DFT results

LiBaSb in P63/mmc | r2SCAN | density: 4.58 g/cm³ | energy above competing phases: -66 meV/atom | cohesive energy: 3.20 eV/atom
Ba2Zn3Al in P-6m2 | r2SCAN | bulk modulus: 33 GPa
SnGe2O6 in C2/c | HSE06 | computed least direct gap: 4.39 eV
MgGeAs2 in I-42d, compare: mixture | LDA | volume in LDA: 23.90 Å³ per atom | formation energy in LDA: -0.244 eV per atom
AgCu2TaSe4 in P-42m | r2SCAN+rVV10 | volume: 24.2 Å³/atom
SrZn2As2 in P-3m1 | HSE06 | net moment: 0.00 μB/atom
HgCd2O3 in C2/m, temperature: 300 | r2SCAN | lattice thermal conductivity in its best direction at 300 K by the Boltzmann equation in r2SCAN: 8.00 W/(m K) | mean lattice thermal conductivity with one isotope of each element at 300 K by the Boltzmann equation in r2SCAN: 6.00 W/(m K) | share of the heat-carrying phonons' scattering that is by four-phonon collisions at 300 K by the Boltzmann equation in r2SCAN: 8.1 % | free path beyond which half of the heat is carried at 300 K by the Boltzmann equation in r2SCAN: 32.9 nm | lattice thermal conductivity along a at 300 K by the Boltzmann equation in r2SCAN: 5.10 W/(m K) | lattice thermal conductivity along b at 300 K by the Boltzmann equation in r2SCAN: 5.31 W/(m K)
AgMg2InTe4 in I-42m | AMSET without the carriers' screening of phonons (r2SCAN's bands fitted to HSE06's, with spin-orbit coupling) | mobility of holes at 300 K by AMSET: 45 cm²/(V s) | peak power factor with holes at 300 K by AMSET: 7.9 μW/(cm K²) | Seebeck coefficient with 10¹⁹ holes per cm³ at 300 K by AMSET: 307 μV/K | peak figure of merit with holes at 300 K for an assumed lattice: 0.20 | mobility of holes at 300 K by AMSET along the second-best axis: 46 cm²/(V s) | rate at which polar phonons scatter holes in the pure crystal at 300 K: 52.2 per ps
LaTiTaO6 in Pna21 | HSE06 | computed least direct gap: 4.59 eV
Bi2OF4 in C2/c | HSE06 | computed band gap: 5.72 eV
TaVB4 in P6/mmm, (20-23) facet | r2SCAN | surface energy: 2.35 J/m2
Mg2ZnS3 in Cmc21 | HSE06 | computed band gap: 4.25 eV
Mg2VO3 in Immm | Meep, on r2SCAN+U with the gap of HSE06 | wire grid's extinction ratio at 193 nm: 1.4 dB | wire grid's transmittance at 193 nm: 88 %
V3Mn4Al in Pmmm, (112) surface | r2SCAN+rVV10 | surface energy: 2.36 J/m2
alpha-gadolinium molybdate | r2SCAN+U+rVV10 | lowest optical vibration at Γ: 47 cm⁻¹
Th2Cu7Al3 in P2/m | r2SCAN | energy of formation: -0.36 eV/atom
Cd4ZnSe5 in I-4 | r2SCAN | volume: 27.5 Å³/atom
1T-hafnium diselenide | rev-vdW-DF2 | density: 7.48 g/cm³ | energy above competing phases: -164 meV/atom; vs lab value: density = 7.46 g/cm³
Ti2Si2O7 in C2/m | PBEsol, on the structure from r2SCAN+rVV10, of the electrons alone, at long wavelengths | refractive index in PBEsol: 2.747 | birefringence in PBEsol: 0.535
ZrIrSn in P-62m | r2SCAN, with independent particles | film's extinction coefficient k at 248 nm: 2.80 | film's refractive index n at 248 nm: 2.10
wurtzite MgTe in P63mc | r2SCAN+rVV10, at 300 K with vibrations | volume at 300 K with vibrations by r2SCAN: 33.63 Å³ per atom; vs lab value: volume = 33.00 Å³/atom (diffraction)
TiIrBe2 in Fm-3m, (111) surface | r2SCAN | work function: 3.64 eV
C14 Laves phase Mg2Cu3Si | Meep, on r2SCAN | wire-grid extinction ratio at 193 nm: 9.6 dB | wire-grid transmittance at 193 nm: 25 %
UIr3B2 in P6/mmm, (11-22) facet | r2SCAN | work function: 4.05 eV
stannite Cu2CdSiTe4 | HSE06 | computed least direct gap: 1.32 eV | computed band gap with spin-orbit coupling: 1.10 eV | density: 5.72 g/cm³ | energy above competing phases: -12 meV/atom; vs lab value: density = 5.86 g/cm³ (stannite, 300 K, X-ray)
Ga4SnSb2S in I-42m, (110) facet | r2SCAN+rVV10 | surface energy: 0.65 J/m2
Y12Ni6Cd in Im-3 | r2SCAN | energy of formation: -0.29 eV/atom
MgPtAu2O4 in C2/m, temperature: 300, grain: 20 | r2SCAN | lattice thermal conductivity in its best direction at 300 K by the Boltzmann equation in r2SCAN: 32.04 W/(m K) | mean lattice thermal conductivity with one isotope of each element at 300 K by the Boltzmann equation in r2SCAN: 24.15 W/(m K) | share of the heat-carrying phonons' scattering that is by four-phonon collisions at 300 K by the Boltzmann equation in r2SCAN: 15.2 % | free path beyond which half of the heat is carried at 300 K by the Boltzmann equation in r2SCAN: 69.0 nm | lattice thermal conductivity along a at 300 K by the Boltzmann equation in r2SCAN: 27.42 W/(m K) | lattice thermal conductivity along b at 300 K by the Boltzmann equation in r2SCAN: 32.04 W/(m K)
Mn7ZnN2 in P4/mmm | r2SCAN+DMFT at 600 K with no U on the anions and a fixed double counting | daylight transmittance of a metal's 10 nm film by DMFT: 26 % | paramagnet's gap in DMFT's optics: 0.0 eV | weight of the conductivity under 0.5 eV by DMFT, as a share of the bands': 68 % | absorption coefficient at 5000 nm by DMFT: 22.5 per μm | reflectance at 5000 nm by DMFT: 80 % | solar absorptance of a flat surface by DMFT: 41.9 %
Sc2AlSi2 in P4/mbm | r2SCAN+rVV10 | shear modulus: 82 GPa | Young's modulus: 197 GPa
Cd2ZnSe2S in Imm2, (132) facet | r2SCAN | surface energy: 0.39 J/m2
NaFeW2O8 in P2/c | r2SCAN+U | largest atomic moment: 3.96 μB | magnetisation: 0.00 T | lead of parallel spins over the best other order: -1 meV per magnetic atom; vs lab value: ordered moment = 4.5 μB (single crystal, for Fe, 1.6 K, single-crystal neutron diffraction)